Calculated properties

Compound & Symmetry & System & Method & Remark & Result & measured \\
\hline
Zr$_{2}$P$_{2}$ClBr & - & 2D form & DFT (PBEsol) & doubtful: the gap is so narrow that the bands may be crossed or inverted & theoretical band gap 0.04 eV & - \\
AlBN$_{2}$ & #187 & - & HSE06@PBE & - & theoretical band gap 3.78 eV & - \\
Ga$_{4}$Al$_{3}$As$_{6}$Sb & #119 & - & r2SCAN meta-GGA & - & effective mass of electrons 0.10 m_0 & - \\
BaIn$_{4}$Si$_{3}$ & #123 & - & PET-MAD-S 1.6 (machine-learned potential) & doubtful: it relaxed to a cell whose proportions differ from the given one's by over 8%; without LO-TO splitting & top zone-centre optical mode 295 cm-1 & - \\
Cs3RbPt2Cl12 & P-4m2 & +2.25% shear strain between [001] and [100] & DFT (PBE) & doubtful & reciprocal of the direction-averaged inverse hole effective mass 3.639 m_0 & - \\
rhombohedral AlF$_{3}$ & - & - & HSE06@PBE & - & theoretical band gap 9.92 eV & band gap = 11.0 eV (approximate value) \\
MoSSe & #164 & P$\bar{3}$m1 site ordering, fraction of unlike pairs = 25% & PBE+D3(BJ) & - & heat of formation -0.83 eV/atom & - \\
Mg3ZnO4 & Pm-3m & - & DFT (PBE) & - & volume 9.9 A^3/atom & - \\
Na$_{4}$VCr$_{3}$O$_{8}$ & #12 & - & PBE+U & - & largest atomic spin magnetic moment 2.940 Bohr magnetons & - \\
In$_{3}$ScN$_{4}$ & #156 & - & SevenNet-0 (machine-learned potential) & - & volume 15.7 A^3/atom & - \\
CdPdO2 & P4/mmm & - & MACE-MPA-0 (machine-learned potential) & - & lowest zone-center optical phonon frequency (negative if imaginary) -166.6 cm-1 & - \\
La$_{2}$PdNiGa$_{4}$ & #38 & - & DFT (PBEsol) & - & heat of formation -0.71 eV/atom & - \\
TaMoS$_{4}$ & - & 2D form & DFT-LDA & - & mean density of states in a window of roughly ±0.2 eV centred on E$_{F}$ 0.445 states/eV per atom & - \\
Sn5S2Se2Te & Imm2 & - & PET-OMat-S (machine-learned potential) & - & volume 28.0 A^3/atom & - \\
TiZr3O8 & Pmmm & - & PBE0 & - & theoretical band gap 4.02 eV & - \\
ZrN & P63/mmc & +0.75% shear strain between [11-20] and [0001] & DFT (PBE) & doubtful & ⟨v$_{F}$⟩ 4.606 10⁵ m/s & - \\
CdZn$_{4}$S$_{5}$ & #160 & (0001)-plane biaxial strain: +1.2% & DFT (PBEsol) & - & volume 20.6 A^3/atom & - \\
sinoite (Si$_{2}$N$_{2}$O) & - & - & GW (G₀W₀@PBE) & - & theoretical band gap 7.09 eV & - \\
La2WO6 & I-42m & +2% biaxial strain in the (001) plane, other dimensions held & HSE06@PBE & - & theoretical direct band gap 6.116 eV & - \\
Cs4RhCuC4 & P-3m1 & +1.5% biaxial strain in the (11-20) plane & GLLB-SC & - & theoretical direct band gap 2.504 eV & - \\
high quartz (SiO$_{2}$) & - & - & Vashishta (force field) & - & volume 13.3 A^3/atom & volume = 13.23 Å³/atom (diffraction) \\
GaInAs2 & P3m1 & - & DFT-LDA & - & volume 24.7 A^3/atom & - \\
Li$_{2}$VNbO$_{6}$ & #148 & - & PBE0 & - & theoretical direct band gap 3.294 eV & - \\
Cd$_{3}$Sb$_{2}$ & #224 & - & HSE06 hybrid DFT & - & theoretical band gap 0.00 eV & - \\